DFT results

MoPdTe4 (#164), P = 2 GPa
functional: rev-vdW-DF2
cell volume per atom: 24 Å3/atom

Pd4Pt (#166)
functional: PET-OMat-S (machine-learned potential)
cell volume per atom: 15 Å3/atom

AlGaIn2Sb4 (#160)
functional: SevenNet-l3i5 (machine-learned potential)
cell volume per atom: 33 Å3/atom

O4TiW (#65)
functional: PET-MAD-S 1.6 (machine-learned potential)
cell volume per atom: 11 Å3/atom

LiSbSe2 (#67)
functional: DFT (PBE)
cell volume per atom: 24 Å3/atom

Al3As5In2 (#160)
functional: SevenNet-0 (machine-learned potential)
cell volume per atom: 26 Å3/atom

CdSe2Zn (#160)
functional: MACE-MPA-0 (machine-learned potential)
cell volume per atom: 27 Å3/atom

rocksalt NiO
functional: DFT (PBE)
remark: not the ground state
cell volume per atom: 9 Å3/atom
experiment: volume = 9.12 Å³/atom (diffraction)

wurtzite AlN (P63mc)
functional: PET-OMAD-S (machine-learned potential)
cell volume per atom: 10 Å3/atom
experiment: volume = 10.43 Å³/atom (diffraction)

Al12Mo2NbTa (#47), -1.5% equibiaxial strain in (001)
functional: DFT (PBEsol)
cell volume per atom: 15 Å3/atom

AlCuF8K4 (#12), -3% equibiaxial strain in (001)
functional: PET-OMat-S (machine-learned potential)
cell volume per atom: 16 Å3/atom

MgO2Zn (#166)
functional: DFT (PBE)
cell volume per atom: 10 Å3/atom

GaAl2N2As (Imm2)
functional: DFT (LDA)
cell volume per atom: 13 Å3/atom

LiNbO3 (#12), +1% equibiaxial strain in (001)
functional: MACE-MPA-0+D3(BJ) (machine-learned potential)
cell volume per atom: 12 Å3/atom
experiment: unstrained LiNbO3 (R3c): volume = 10.62 Å³/atom (293 K, diffraction)

CoFe2O4 (#227), P = 5 GPa
functional: DFT (PBEsol)
cell volume per atom: 9 Å3/atom

Pb2F2ClBr (P4mm), -1.5% uniaxial strain along [100]
functional: PET-MAD-S 1.6 (machine-learned potential)
cell volume per atom: 22 Å3/atom

AlMoOs2 (#225)
functional: r2SCAN+rVV10
cell volume per atom: 14 Å3/atom

BaAg2Ga (R-3m)
functional: PET-MAD-S 1.6 (machine-learned potential)
cell volume per atom: 26 Å3/atom

AlIn2N4Y (#119)
functional: PET-OMAD-S (machine-learned potential)
cell volume per atom: 12 Å3/atom

NbO2 (#12)
functional: DFT (r2SCAN)
cell volume per atom: 14 Å3/atom
experiment: NbO2 (I41/a): volume = 11.72 Å³/atom (diffraction)

rocksalt CuO
functional: DFT (r2SCAN)
cell volume per atom: 9 Å3/atom
experiment: CuO (C2/c): volume = 10.11 Å³/atom (diffraction)

Mg2Br3I (P3m1)
functional: DFT (LDA)
cell volume per atom: 27 Å3/atom

HfO8TaTi2 (#6)
functional: DFT (PBEsol)
cell volume per atom: 11 Å3/atom

Li2O9V4 (#15)
functional: PBE+U
cell volume per atom: 10 Å3/atom